Calculated properties

CrNiAs in P-62m, (0001) biaxial strain, ε = -1.2% by DFT (PBE) -> net magnetic moment μ 0.98 μ_B/atom; vs lab value: unstrained CrNiAs (P-62m): saturation moment per atom 0.3713 μB (powder, 4.2 K, SQUID magnetometry)
hcp Y in P63/mmc by AM05 -> electronic DOS in a window of about ±0.2 eV centered on the Fermi energy 1.943 states/eV per atom, mean magnitude of the group velocity on the Fermi surface 2.769 10⁵ m/s
Ba2Sc2MnO6 in I4/mmm by rSCAN -> maximum local spin moment 3.680 Bohr magnetons
K3Gd3AlAs4 in P63mc by PBE+U -> cell length a 10.30 Å, unit-cell parameter c 6.892 Å
GaAlP2 in P3m1, at 2 GPa by SevenNet-l3i5+D3(BJ) (machine-learned potential) (remark: without LO-TO splitting) -> highest-frequency Γ mode without LO–TO splitting 433 cm^-1
GeZrBi2Br2, isolated sheet by MS2 (remark: doubtful) -> electronic DOS in a window of about ±0.2 eV centered on the Fermi energy 0.477 states/eV per atom
BiTaO4 in Cmmm by DFT (PBE) -> wavenumber of the lowest-lying optical phonon at the Brillouin zone centre (negative if imaginary) -122.5 cm^-1
SbB7N8 in Cm, +0.75% uniaxial strain along [010] by PBE+D3(BJ) (remark: doubtful: the k-mesh, or the interpolation on it, may be too coarse) -> electronic DOS in a window of about ±0.4 eV centered on the Fermi energy 0.056 states/eV per atom, strain energy 0.284 meV atom⁻¹, uniaxial normal stress (compression negative) 2.322 GPa